First-principles data

hexagonal NbAuAl (#194) by DFT (PBEsol) → lowest zone-center optical phonon frequency (negative if imaginary) 70.27 cm⁻¹
trigonal BaMn₂F₆ (#162), spins parallel by hybrid DFT (HSE06) → theoretical bandgap energy 4.6 eV
Rb3KSr2Pb2 (Pm) by PET-OMAD-S (machine-learned potential) → ΔHf -0.1 eV atom⁻¹
monoclinic C₂₀H₂₈F₂O₄ (#14) by rVV10 → arithmetic mean of the Voigt and Reuss shear moduli 6.44 GPa, isotropic Young's modulus in the Voigt–Reuss–Hill (VRH) scheme 16.70 GPa, VRH Poisson's ratio 0.297
hexagonal Fe₃Ir (#194), +1.5% biaxial strain in the (0001) plane by DFT (PBEsol) → N(E) within ~0.2 eV of EF 1.233 states/eV per atom, E_strain 10.27 meV per atom, mean biaxial stress (tension positive) 9.919 GPa
orthorhombic Sc₂TaFe₂ (#65) by AM05 → N(E) within ~0.2 eV of EF 0.676 states/eV per atom
monoclinic Co₄Ni₃Ir (#10) by DFT (PBEsol) → net spin moment 1.1 μB/atom
orthorhombic AuRhGeS₄ (#74), -0.75% biaxial strain in the (100) plane by DFT (PBEsol) → average volume per atom 18 Å³/atom
monoclinic AcLaTl₂Te₃Se (#8), Cm order with 50% unlike pairs by DFT (r2SCAN) → electron effective mass m* 0.78 m0
orthorhombic Nb₃InN (#63) by DFT (r2SCAN) → N(E) within ~0.2 eV of EF 0.656 states/eV per atom, arithmetic mean of the Voigt and Reuss shear moduli 48.81 GPa, isotropic Young's modulus in the Voigt–Reuss–Hill (VRH) scheme 133.8 GPa, VRH Poisson's ratio 0.371, polycrystalline longitudinal sound velocity 5.308 km/s, polycrystalline transverse sound velocity 2.404 km/s
cubic NbMnPtAl (#216) by DFT (r2SCAN) (remark: doubtful: the cell is unstable against strain in DFT) → bulk modulus B 147 GPa
UAu4Al (F-43m) by rVV10 → N(E) within ~0.2 eV of EF 1.409 states/eV per atom, electron spin polarization in an energy window around EF 84.39 %, maximum local spin moment 2.579 μB
cubic perovskite barium ruthenate (#221), at 12 GPa by DFT (r2SCAN) → net spin moment 0.4 μB/atom [measured: BaRuO3 (3C cubic perovskite, Pm-3m) at ambient pressure: saturation moment per atom = 0.16 μB]
triclinic MgGaF₅ (#2) by v2-sregTM (remark: doubtful) → hole effective mass mh* harmonically averaged over directions 3.659 m0
orthorhombic B₄BiAsSb₂ (#38), +0.8% biaxial strain in the (001) plane by DFT (r2SCAN) → average volume per atom 18 Å³/atom
Y2Ni2CGe2 (C2/m) by DFT (PBEsol) → N(E) within ~0.2 eV of EF 0.696 states/eV per atom
tetragonal Ba₃Sc₂Cu₂O₅S₂ (#139) by DFT (PBEsol) → average volume per atom 16 Å³/atom
trigonal Ti₂CN (#156) by DFT (LDA) (remark: doubtful: it includes the strain energy of another functional's geometry) → total energy minus that of the P3̄m1 configuration in which 33% of pairs are unlike 7.433 meV per atom
Co2Ni3Cu2Al7 (Amm2), -2% biaxial strain in the (010) plane by DFT (r2SCAN) → average volume per atom 12 Å³/atom
Ti5Pt3Ni2Ge5 (C2), at 15 GPa by DFT (PBEsol) → theoretical bandgap energy 0.7 eV
orthorhombic Ta₃MoSi₂ (#42) by PBEsol+DMFT → long-time d-shell moment in the paramagnet (maximum over sites) 0.160 μB, largest instantaneous d-shell moment m_inst 1.759 μB, mass enhancement m*/m 1.042
monoclinic V₄PbSiN₂ (#10) by rev-vdW-DF2 → N(E) within ~0.2 eV of EF 0.913 states/eV per atom
monoclinic Th₂NAsO (#8) by DFT (PBEsol) → bulk modulus B 137 GPa
orthorhombic Ca₂LaInS₄ (#74), Imma order with 46% unlike pairs by DFT (r2SCAN) → theoretical density 3.744 g cm⁻³, mean nearest-neighbor separation 2.874 Å, a-axis lattice constant 8.268 Å, unit-cell parameter b 8.481 Å, unit-cell edge length c 11.69 Å
trigonal In₂AlPAs₂ (#156), at 1.5 GPa by DFT (PBEsol) → hole effective mass mh* harmonically averaged over directions 0.118 m0
orthorhombic YSc₂GaN₄ (#47) by PET-OMat-S (machine-learned potential) → average volume per atom 12 Å³/atom
trigonal Ge₂SnS₃ (#164) by DFT (LDA) → average volume per atom 20 Å³/atom
tetragonal MnIr₂Al (#123) by hybrid DFT (HSE06) → theoretical bandgap energy 0.0 eV
monoclinic Co₄Ru₃Al (#8) by DFT (LDA) → N(E) within ~0.2 eV of EF 1.205 states/eV per atom, electron spin polarization in an energy window around EF -17.57 %, maximum local spin moment 1.363 μB
rhombohedral InSbTe₂ (#160) by r2SCAN+rVV10 → theoretical density 6.243 g cm⁻³, mean nearest-neighbor separation 3.104 Å, a-axis lattice constant 4.327 Å, unit-cell edge length c 24.20 Å, mean radius of the first coordination shell around the tellurium site 3.122 Å
trigonal MoW₂Se₃Te₃ (#156), at 3 GPa by r2SCAN+rVV10 → average volume per atom 22 Å³/atom
orthorhombic Sb₂MoO₆ (#41) by DFT (PBEsol) (remark: doubtful) → hole effective mass mh* harmonically averaged over directions 3.359 m0